Simulation summary

1. BaThAt6 [P-31c]: DFT (r2SCAN) cell volume per atom 58 Å³ per atom
2. Sc5B4N3 [P-3m1]: DFT (PBE) magnetization M 0.0 Bohr magnetons per atom
3. MnHPO4 [#9]: r2SCAN+U cell volume per atom 11 Å³ per atom
4. RbKMnAl4O9 [#12]: r2SCAN+U cell volume per atom 12 Å³ per atom
5. CsLi2FeF6 [R-3m]: r2SCAN+U cell volume per atom 14 Å³ per atom
6. Cr2SbO6 [#163]: DFT (PBE) maximum atomic magnetic moment μ_max 2.25 μ_B, volume magnetization μ0M 0.62 T, spin polarization ratio at the Fermi energy (absolute value) 100 %, E(lowest non-FM order) − E(FM) 5 meV per magnetic atom
7. MgIr3B2 [#191]: DFT (r2SCAN) calculated electronic band gap 0.0 eV
8. Sr2PdO3 [#71]: G₀W₀@r2SCAN (with r2SCAN's spin-orbit coupling added) calculated lowest direct energy gap at the G0W0 level including spin–orbit interaction 2.55 eV, smallest vertical gap minus band gap by single-shot GW including spin-orbit effects 0.40 eV
9. ScTc3C [Pm-3m]: DFT (r2SCAN) magnetization M 0.5 Bohr magnetons per atom
10. Cr2TeO6 [#136]: a test of r2SCAN+U's magnetic order (no splitting calculated) mean AM spin splitting at the HSE06 level 0.000 eV
11. half-Heusler MnNiSb [F-43m], transition: Curie: PBE linear response, Monte Carlo TC from linear-response Jij 1020 K [observed: Curie temperature 730 K (half-Heusler C1b, approximate)]
12. Tl2CdZrSe4 [#121]: hybrid DFT (HSE06) calculated smallest direct band-gap energy Eg,dir 1.93 eV
13. LiMnAsO4 [#63]: r2SCAN+U maximum atomic magnetic moment μ_max 4.24 μ_B, volume magnetization μ0M 0.00 T, E(lowest non-FM order) − E(FM) -16 meV per magnetic atom
14. antifluorite K2O: hybrid DFT (HSE06) cell volume per atom 22 Å³ per atom [observed: volume 22.22 Å³/atom (diffraction)]
15. Rb4I3Br [#221]: the RPA on the volume (on PBEsol's orbitals) RPA equilibrium volume 46.99 Å³ per atom
16. K2IrBr6 [P4/mnc]: a test of r2SCAN's magnetic order (no splitting calculated) mean AM spin splitting at the HSE06 level 0.000 eV
17. Lu2Ti2O5Se2 [#65]: DFT (r2SCAN) magnetization M 0.0 Bohr magnetons per atom
18. K2O2 [#64]: r2SCAN+rVV10 G 16 GPa, elastic modulus 43 GPa
19. (C4H6N2Br)Br [#11]: r2SCAN+D4 calculated smallest direct band-gap energy Eg,dir 4.40 eV
20. CaBi2Cl2 [#166]: hybrid DFT (HSE06) calculated smallest direct band-gap energy Eg,dir 1.01 eV
21. LuB2O4F [#38]: hybrid DFT (HSE06) calculated electronic band gap 6.6 eV
22. ZnAl2SiP4 [I-4]: DFT (r2SCAN) magnetization M 0.0 Bohr magnetons per atom
23. SnTaO2F3 [#11], spin-unpolarized: r2SCAN+rVV10 density 5.99 g/cm3, E_coh per atom 5.72 eV per atom
24. KBaSb [#194]: r2SCAN+rVV10 formation energy -1.0 eV per atom